Task: estimate the LDA result for a two-dimensional (2D) nanosheet of ordered In$_{0.5}$Ga$_{0.5}$S$_{0.5}$Se$_{0.5}$ (P3m1, no. 156) (thickness of 3 layers).
Answer: calculated E$_g$ 0.79 eV

Task: estimate the HSE06@PBE result for β-platinous iodide (001) (P2$_1$/c, no. 14) (13.6 Å slab).
Answer: calculated E$_g$ 1.21 eV

Q: What does HSE06@PBE give for ordered SnS$_{1.5}$Se$_{0.5}$ (Cm, no. 8)?
A: The calculated E$_g$ is 1.79 eV.

Q: What does HSE06@PBE give for alpha-cristobalite silicon(IV) oxide (100) (7.6 Å slab)?
A: The calculated E$_g$ is 7.57 eV.
In experiments on bulk SiO2 (amorphous, fused silica), the band gap is 9.0 eV (298 K).

Task: estimate the r²SCAN result for In$_3$PAs$_2$ (P3m1, no. 156).
Answer: calculated E$_g$ 0.41 eV
Experimentally, In3PAs2 (alloy, F-43m) has a band gap of 0.7 eV (0 K, transmission edge and photoluminescence).

Task: estimate the r²SCAN result for Li$_2$AuNiO$_4$ (100) (I$\bar{4}$m2, no. 119) (8.6 Å slab).
Answer: calculated E$_g$ 0.00 eV

Q: What does LDA give for full-Heusler MnNi$_2$Ge (110) (6.1 Å slab)?
A: The calculated E$_g$ is 0.00 eV.

Task: estimate the RPBE result for a (11$\bar{2}$0)-oriented surface of rubidium hexafluorostannate(IV) (Rb$_2$SnF$_6$) (P$\bar{3}$m1, no. 164) (9.3 Å slab).
Answer: calculated E$_g$ 4.98 eV

Task: estimate the PBEsol result for the (10-11) surface of BaAg2S2 (P-3m1) (13.5 Å film).
Answer: calculated E$_g$ 0.85 eV

Q: What does GW (G0W0 from PBE) give for Al$_3$P$_2$As (Cm, no. 8)?
A: The calculated E$_g$ is 2.53 eV.

Q: What does HSE06@PBE give for BeMgO$_2$ (11$\bar{2}$0) (P3m1, no. 156) (6.1 Å slab)?
A: The calculated E$_g$ is 5.11 eV.

Q: What does SCAN give for a two-dimensional (2D) nanosheet of WSSe (R3m, no. 160) (thickness of 3 layers)?
A: The calculated E$_g$ is 0.31 eV.
Measurements on WSSe (R3m) find an optical gap of 1.84 eV (film, 1 layer, photoluminescence band centre).